## orthorhombic WSnS4 (Cmmm)
GGA-PBE results
density of states within about 0.2 eV of the Fermi level: 0.451 states/eV per atom

## WV2MoO10, isolated sheet, ε_biax = +0.5% in plane
GGA-PBE results
mean distance to the nearest neighbour: 1.719 Å
height between the outermost atoms: 6.364 Å
shortest distance from W to its first shell of neighbours: 1.783 Å
longest distance from W to its first shell of neighbours: 1.783 Å

## vacancy-ordered double perovskite Cs2PtI6
r2SCAN+rVV10 results
mean electron effective mass: 0.34 electron masses

## orthorhombic SnSiO4 (Cmmm), +0.5% [100] uniaxial strain
PBE+D3 results
energy relative to the unstrained cell: 0.311 meV/atom
uniaxial stress, positive in tension: 1.927 GPa

## NiAs-type BaO (P63/mmc)
DFT-LDA results
remark: doubtful
hole mass (harmonic mean over directions): 1.096 m_e

## monoclinic Be3ZnO3S (Pm)
AM05 results
mean electron effective mass: 0.40 electron masses

## orthorhombic Pb3SnTi2O9 (Cmmm)
mBJ results
calculated smallest direct gap: 2.903 eV

## Zn2SeTe (P3m1)
Stillinger-Weber (force field) results
remark: without LO-TO splitting
highest zone-center phonon frequency: 314 cm⁻¹

## Cd2Mg3S3Se2 (R3m)
MACE-MPA-0 (machine-learned potential) results
remark: without LO-TO splitting
highest zone-center phonon frequency: 356 cm⁻¹

## Ti2CO (R-3m)
MACE-MPA-0 (machine-learned potential) results
volume: 10 Å³ per atom

## GeTaCSn (P3m1)
GGA-PBEsol results
formation energy: 0.7 eV per atom

## ZnSiN2 (P3m1), +1% uniaxial strain along [0001]
GW (G₀W₀@LDA) results
calculated smallest direct gap: 1.981 eV

## tetragonal In2AlAs3 (I-4m2)
PBE0@PBE results
calculated band gap: 1.6 eV

## trigonal Hf3SSe4Te (P3m1)
optB88-vdW results
density of states within about 0.2 eV of the Fermi level: 0.144 states/eV per atom

## NbWAsP3 (Cm)
PET-OMAD-S (machine-learned potential) results
volume: 16 Å³ per atom

## ε-Ti2N
PET-MAD-S 1.6 (machine-learned potential) results
formation energy: -1.5 eV per atom
observed: formation enthalpy = -397.4 kJ/mol (handbook value quoted as experimental)

## alpha-SnS (Pnma)
GW (G₀W₀@PBE) results
remark: doubtful
calculated band gap: 1.0 eV
observed: band gap = 1.1 eV (herzenbergite, indirect)

## Ga2SeS, isolated sheet
GGA-PBEsol results
mean in-plane Young's modulus of the sheet: 75.81 N/m

## rutile HfO2 (P42/mnm), +2% biaxial strain in the (001) plane
GGA-PBE results
remark: doubtful
static dielectric constant: 33
observed: HfO2 (phase not stated): static permittivity = 25 (gate dielectric)

## hexagonal SnSiC2 (P63mc)
PET-MAD-S 1.6 (machine-learned potential) results
volume: 13 Å³ per atom

## tetragonal TaNbRu2 (P4/mmm)
PET-MAD-S 1.6 (machine-learned potential) results
remark: doubtful: it relaxed to a cell whose proportions differ from the given one's by over 8%
bulk modulus: 203 GPa

## SnGeSi4N8 (R3m)
PET-MAD-S 1.6 (machine-learned potential) results
volume: 9 Å³ per atom

## monoclinic WMo3S5Se3 (Cm), (100) biaxial strain, ε∥ = +1.5%, ε⊥ = 0
PBE+D3(BJ) results
energy relative to the unstrained cell: 6.577 meV/atom
mean in-plane stress, positive in tension: 3.742 GPa

## tetragonal CdZnSe2 (P-4m2)
Stillinger-Weber (force field) results
shear modulus (Hill average): 29.46 GPa
Young's modulus (Hill average): 75.84 GPa
energy relative to the R3m structure: -5.67 meV/atom
Poisson's ratio (Hill average): 0.287
longitudinal speed of sound in a polycrystal: 4.216 km/s
transverse speed of sound in a polycrystal: 2.304 km/s

## tetragonal BaCaMn2Bi4 (P4mm), (100) plane strained biaxially by +2%
GGA-PBE results
remark: not the ground state; doubtful
density of states within about 0.2 eV of the Fermi level: 0.629 states/eV per atom

## rhombohedral CoBi2GeO6 (R3), (0001) plane strained biaxially by -2.25%
PET-OMat-S (machine-learned potential) results
energy relative to the unstrained cell: 11.69 meV/atom
mean in-plane stress, positive in tension: -6.646 GPa

## LiGaO2 (P41212)
optB88-vdW results
mean electron effective mass: 0.41 electron masses

## tetragonal HfSnO4 (P-4m2)
GGA-PBEsol results
formation energy: -2.6 eV per atom

## SnMoS2Se2 (R3m)
PBE+D3(BJ) results
formation energy: -0.4 eV per atom

## cubic Pr3GaC (Pm-3m)
GGA-PBE results
calculated band gap: 0.0 eV

## monoclinic ZnReS4 (P2/m), external pressure of 6 GPa
GGA-PBE results
density of states within about 0.2 eV of the Fermi level: 0.456 states/eV per atom

## cubic ScAuAl (F-43m)
MACE-MPA-0 (machine-learned potential) results
volume: 21 Å³ per atom